Computed values

4H-Ag (space group P63/mmc, no. 194), at 2.5 GPa
functional: EAM (force field)
mean atomic volume: 17 Å³/atom
measured: Ag (P63/mmc) at ambient pressure: volume = 18.04 Å³/atom (diffraction)

F3Ir (space group R-3c, no. 167)
functional: HSE06@PBE
computed min. direct gap: 3.103 eV

RbK3Br4 (space group Pm-3m)
functional: GGA-PBE
excess enthalpy over a mechanical mixture of Fm-3m KBr and Fm-3m RbBr: 5.969 meV/atom

B4 MgSe
functional: SCAN
ΔE relative to the B1 phase: -18.73 meV/atom

CrB-type CaSi
functional: r²SCAN
electrical resistivity at 300 K: 37 μΩ cm
measured: resistivity = 61.8 μΩ cm (CrB type, 300 K, four-point van der Pauw)

AlIn2P3 (space group I-4m2, no. 119)
functional: HSE06@PBE
computed band-gap energy: 2.1 eV

NiAs-type PtSn (space group P63/mmc, no. 194), at 6 GPa
functional: GGA-PBEsol
K0: 178 GPa

N2TaV (space group P-6m2, no. 187), on the lattice of TaNbN2
functional: LDA
remark: doubtful
electronic DOS in a window of about ±0.2 eV centered on the Fermi energy: 0.091 states/eV per atom

Al3As2Sb (space group I-4m2, no. 119)
functional: GGA-PBEsol
harmonic mean of the directional hole effective masses: 0.207 m_0
arithmetic mean of the Voigt and Reuss shear moduli: 34.93 GPa
VRH Young's modulus: 88.86 GPa
c11: 119.0 GPa
c12: 27.54 GPa

rosiaite-type O6PbSb2, +2% biaxial strain in the (0001) plane
functional: PET-MAD-S 1.6 (machine-learned potential)
mean atomic volume: 15 Å³/atom
measured: unstrained O6PbSb2 (P-31m): volume = 14.54 Å³/atom (diffraction)

WNbMo2 (space group Fm-3m), on the lattice of TaNbMo2
functional: r²SCAN
Fermi velocity averaged over the Fermi surface: 7.120 10⁵ m/s
direction-averaged Drude plasma frequency: 7.375 eV
directionally averaged resistivity–mean free path product: 7.745 10⁻¹⁶ Ω m²

AlB2N2P (space group I-4m2, no. 119), -2.4% biaxial strain in the (001) plane
functional: GGA-PBE
computed band-gap energy: 1.0 eV

Ba2N (space group R-3m, no. 166), +1% biaxial strain in the (0001) plane
functional: optB88-vdW
lowest q = 0 optical phonon frequency ν_opt (minus sign if imaginary): 65.41 cm⁻¹

CuLuS2 (space group P3m1, no. 156)
functional: BLYP
mean atomic volume: 21 Å³/atom
measured: CuLuS2 (Pnma): volume = 20.06 Å³/atom (diffraction)

N2VW (space group P-6m2, no. 187)
functional: PET-OMAD-S (machine-learned potential)
K0: 337 GPa

B2 AlIr, at 5 GPa
functional: GGA-PBE
remark: doubtful
electronic DOS in a window of about ±0.2 eV centered on the Fermi energy: 0.271 states/eV per atom

Al2Mo (space group I4/mcm, no. 140), on the lattice of Al2Cu
functional: PW91
computed band-gap energy: 0.0 eV
measured: unstrained Al2Mo (phase not stated): band gap = 0 eV (metallic, no gap)

KZnSb (space group P-6m2)
functional: GGA-PBEsol
lowest q = 0 optical phonon frequency ν_opt (minus sign if imaginary): 71.50 cm⁻¹
average lattice thermal conductivity at 300 K: 2.517 W/(m·K)
300 K lattice thermal conductivity (LTC) transverse to the c axis: 3.355 W/(m·K)
c-axis lattice thermal conductivity at 300 K: 0.840 W/(m·K)
mean phonon thermal conductivity κph at 300 K, excluding phonon-isotope scattering: 2.550 W/(m·K)

alpha-CoNaO2, +0.5% biaxial strain in the (0001) plane
functional: GGA-PBEsol
remark: doubtful
harmonic mean of the directional hole effective masses: 4.835 m_0

half-Heusler CdLiP (space group F-43m, no. 216)
functional: optB88-vdW
lowest q = 0 optical phonon frequency ν_opt (minus sign if imaginary): 200.1 cm⁻¹

δ′-NNb
functional: GGA-PBEsol
electronic DOS in a window of about ±0.2 eV centered on the Fermi energy: 0.202 states/eV per atom
Fermi velocity averaged over the Fermi surface: 4.745 10⁵ m/s
arithmetic mean of the Voigt and Reuss shear moduli: 209.7 GPa
VRH Young's modulus: 522.5 GPa
c11: 616.4 GPa
c12: 230.2 GPa
measured: NNb (hexagonal epsilon-NNb, P63/mmc): shear modulus = 200.5 GPa (ceramic, 300 K, ultrasonic interferometry); NNb (ε, hexagonal, P63/mmc): Young's modulus = 480 GPa

Al3NiRu2 (space group P-3m1, no. 164)
functional: GGA-PBEsol
mean atomic volume: 13 Å³/atom

rhombohedral BaO3Ti (space group R3m, no. 160), +1.5% uniaxial strain along [0001]
functional: GGA-PBEsol
remark: doubtful
harmonic mean of the directional hole effective masses: 1.219 m_0

Ga4AsP3 (space group P-43m)
functional: LDA
mean atomic volume: 20 Å³/atom

Mg3ZnSe4 (space group Cm)
functional: GGA-PBEsol
K0: 51 GPa

Na2Te (space group Fm-3m, no. 225), -3% uniaxial strain along [001]
functional: LDA
mean atomic volume: 30 Å³/atom
measured: unstrained Na2Te (Fm-3m): volume = 32.42 Å³/atom (diffraction)

BrIO6Rb2 (space group R3m, no. 160)
functional: PET-OMAD-S (machine-learned potential)
K0: 20 GPa

InN2Sc (space group R-3m, no. 166), +5.4% shear strain between [0001] and [1-100]
functional: GGA-PBE
electron band mass: 0.70 m_0

antifluorite Li2Se, +1.5% biaxial strain in the (001) plane
functional: GW (G₀W₀@PBEsol)
computed band-gap energy: 4.3 eV

Al3As2P (space group I-4m2, no. 119)
functional: vdW-DF-cx
mean atomic volume: 23 Å³/atom

gamma-CuI (space group F-43m, no. 216)
functional: PBEsol0
computed band-gap energy: 2.7 eV
measured: band gap = 3.06 eV (sphalerite, 298 K)

body-centered cubic W, +1% biaxial strain in the (111) plane
functional: LDA
electronic DOS in a window of about ±0.2 eV centered on the Fermi energy: 0.472 states/eV per atom
Fermi velocity averaged over the Fermi surface: 8.213 10⁵ m/s
direction-averaged Drude plasma frequency: 7.976 eV
in-plane Drude plasma frequency: 7.931 eV
Drude plasma energy ħω_p along the c axis: 8.064 eV
directionally averaged resistivity–mean free path product: 7.645 10⁻¹⁶ Ω m²
measured: W (Im-3m): product of resistivity and mean free path = 10.1 10⁻¹⁶ Ω m² (film, by Fuchs' model, Fuchs-Sondheimer fit of resistivity against thickness); unstrained W (Im-3m): plasma energy = 6.2 eV (295 K, Drude fit), plasma energy = 6.41 eV (Drude fit by eye to infrared optical constants)